Calculated properties

crystal; space group; system; functional; remark; atomic volume [Å3/atom]; measured
Zn2TiO4; P4322; -; r²SCAN; -; 10.8; volume = 10.81 Å³/atom (diffraction)
Ag2W2NbMo3; Pmm2, #25; at 3 GPa; HSE12; doubtful: it relaxed to a cell whose proportions differ from the given one's by over 8%; 16.3; -
Bi2LiNa4Cs; P3m1, #156; -; PBEsol; -; 34.6; -
Mg2Cd3S3Se2; Imm2; +0.5% uniaxial strain along [001]; r²SCAN; -; 25.6; -
Al4AgCo2Ir; C2/m, #12; C2/m order; PBEsol; -; 12.9; -
GaInAs2; P3m1, #156; -; PBEsol; -; 25.4; -
Hg3Be2SSe4; I-4m2, #119; -; PET-MAD-S 1.6 (machine-learned potential); -; 23.3; -
CsNa2As; Fm-3m; -; OFR2; -; 27.6; -
C14H10; P21, #4; at 3 GPa; HSE06+D3; -; 8.2; C14H10 (P21) at ambient pressure: volume = 10.09 Å³/atom (diffraction)
CoLaMg2Ba; P4/mmm, #123; -; BEEF-vdW; -; 29.1; -
Nb5Sb; Cmmm; -; r²SCAN; -; 18.5; -
SnS2O8; C2/m, #12; at 3 GPa; r2SCAN+rVV10; -; 11.5; -